{"formula": "Zn5Se3STe", "sg": "Cm", "xc": "Stillinger-Weber (force field)", "bulk modulus [GPa]": 75}
{"formula": "CsRbGeBr₄", "sg": "I4mm", "case": "+1% biaxial strain parallel to (110)", "xc": "r2SCAN+D3(BJ)-ATM", "theoretical direct band gap [eV]": 1.316}
{"formula": "Be2Ti", "sg": "P6/mmm", "xc": "PET-MAD-S 1.6 (machine-learned potential)", "mean atomic volume [A^3/atom]": 11.4}
{"formula": "alpha-PbO2-type germanium dioxide", "case": "[001]–[010] shear strain: +5.4%", "xc": "AM05", "remark": "without LO-TO splitting", "highest-frequency Γ mode without LO–TO splitting [cm^-1]": 782, "expt.": "unstrained GeO2 (rutile, P42/mnm): highest zone-centre phonon 870 cm⁻¹ (single crystal, nonpolarized backscattering Raman)"}
{"formula": "SrGeF", "sg": "R-3m", "xc": "r²SCAN", "remark": "doubtful", "average ε_∞": 8.567, "directionally averaged long-wavelength refractive index": 2.927}
{"formula": "Al₃NP₂", "sg": "P3m1", "case": "P = 5 GPa", "xc": "SCAN+rVV10", "theoretical direct band gap [eV]": 0.609}
{"formula": "In₅N₄As", "sg": "I-4m2", "xc": "GGA-PBEsol", "remark": "without LO-TO splitting", "highest-frequency Γ mode without LO–TO splitting [cm^-1]": 516}
{"formula": "Pb₂AlTaO₆", "sg": "Fm-3m", "case": "P = 6 GPa", "xc": "GGA-PBEsol", "mean atomic volume [A^3/atom]": 11.6}
{"formula": "Ba₂ScRuO₆", "sg": "Fm-3m", "xc": "MACE-MPA-0 (machine-learned potential)", "remark": "not the ground state; without LO-TO splitting", "highest-frequency Γ mode without LO–TO splitting [cm^-1]": 718}
{"formula": "BaCdCuAs₂", "sg": "I-4m2", "xc": "OFR2", "density of states N(E) averaged over approximately E_F ± 0.2 eV [states/eV per atom]": 0.427}
{"formula": "Ca₂Au₃Ga", "sg": "Pmm2", "xc": "PET-OMat-S (machine-learned potential)", "mean atomic volume [A^3/atom]": 22.9}
{"formula": "Cu2GaBS4", "sg": "I-4", "xc": "r²SCAN", "remark": "without LO-TO splitting", "highest-frequency Γ mode without LO–TO splitting [cm^-1]": 599}
{"formula": "Hf₂AuNi", "sg": "Amm2", "xc": "DFT-LDA", "mean atomic volume [A^3/atom]": 17.2}
{"formula": "Y₂TeH₄", "sg": "R-3m", "xc": "HSEsol", "remark": "doubtful", "m_e* [mₑ]": 0.97}
{"formula": "Mg2YAg", "sg": "F-43m", "xc": "vdW-DF-C09", "formation energy per atom [eV per atom]": -0.20}
{"formula": "SnSi₃", "sg": "Cmcm", "case": "using the GeSi₃ cell parameters", "xc": "DFT-LDA", "remark": "doubtful: the gap is so narrow that the bands may be crossed or inverted", "theoretical direct band gap [eV]": 0.154}
{"formula": "SrZrAu₂", "sg": "P4/mmm", "case": "using the SrZrPd₂ cell parameters", "xc": "r²SCAN", "remark": "without LO-TO splitting", "highest-frequency Γ mode without LO–TO splitting [cm^-1]": 171}
{"formula": "Be₄SO₃", "sg": "Amm2", "case": "-2% biaxial strain parallel to (001)", "xc": "GGA-PBEsol", "static relative permittivity": 8.9}
{"formula": "Ba₂Ca₂SiGeTe₈", "sg": "Pm", "xc": "HSE", "mass density [g/cm3]": 4.923, "average nearest-neighbor distance ⟨d_NN⟩ [Å]": 2.748, "a [Å]": 7.453, "b-axis lattice constant [Å]": 7.628, "c [Å]": 9.166, "β angle of the conventional unit cell [degrees]": 107.1}
{"formula": "TiNi2In", "sg": "Fm-3m", "xc": "r²SCAN", "mass density [g/cm3]": 8.332, "average nearest-neighbor distance ⟨d_NN⟩ [Å]": 2.627, "a [Å]": 6.067, "mean bond length between the Ti site and its 8 nearest neighbours [Å]": 2.627, "expt.": "a = 6.098 Å (X-ray diffraction)"}
{"formula": "MgCd2S2Te", "sg": "P3m1", "xc": "GGA-PBEsol", "remark": "doubtful: the gap is so narrow that the bands may be inverted", "hole eff. mass (directional harmonic avg.) [mₑ]": 0.202}
{"formula": "Sr3Ti2SnO9", "sg": "P-3m1", "xc": "HSE", "formation energy per atom [eV per atom]": -2.93}
{"formula": "Heusler MnCo₂Ge", "case": "P = 10 GPa", "xc": "HISS", "mean atomic volume [A^3/atom]": 11.3}
{"formula": "RbCsTe", "sg": "P4/nmm", "xc": "GGA-PBEsol", "m_e* [mₑ]": 0.28}
{"formula": "MgHg3S2Te2", "sg": "Amm2", "case": "on the lattice of CdHg3S2Te2", "xc": "PET-OMAD-S (machine-learned potential)", "lowest q = 0 optical phonon frequency ν_opt (minus sign if imaginary) [cm^-1]": 15.67}
{"formula": "AgZnGaAl₂", "sg": "I4mm", "case": "using the MgZnGaAl₂ cell parameters", "xc": "r²SCAN", "density of states N(E) averaged over approximately E_F ± 0.2 eV [states/eV per atom]": 0.278, "direction-averaged Drude plasma frequency [eV]": 6.239, "ab-plane unscreened plasma frequency [eV]": 6.843, "Drude plasma frequency for light polarized along c [eV]": 4.808, "product of resistivity and electron mean free path, averaged over directions [10⁻¹⁶ Ω m²]": 12.87, "product of resistivity and electron mean free path in the ab plane [10⁻¹⁶ Ω m²]": 10.93}
{"formula": "Al₈Si", "sg": "I4/mmm", "xc": "PET-MAD-S 1.6 (machine-learned potential)", "formation energy per atom [eV per atom]": 0.07}
{"formula": "LaNiCuGa", "sg": "R3m", "case": "+1.5% uniaxial strain along [1-100]", "xc": "HSE03", "theoretical band gap E_g [eV]": 0.00}
{"formula": "Zr3BN", "sg": "R-3", "case": "on the lattice of Zr3CN", "xc": "r²SCAN", "density of states N(E) averaged over approximately E_F ± 0.2 eV [states/eV per atom]": 0.637}
{"formula": "Ba₆Sn₂PbGe₃", "sg": "C2", "xc": "vdW-DF2", "theoretical band gap E_g [eV]": 0.00}
{"formula": "Ag₅BiF₈", "sg": "C2/m", "case": "using the Ag₅InF₈ cell parameters", "xc": "r²SCAN", "lowest q = 0 optical phonon frequency ν_opt (minus sign if imaginary) [cm^-1]": -55.33}
{"formula": "SbSeCl", "sg": "C2/m", "case": "+3% biaxial strain in the (100) plane, other dimensions held", "xc": "HISS+SOC", "theoretical band gap E_g [eV]": 1.66}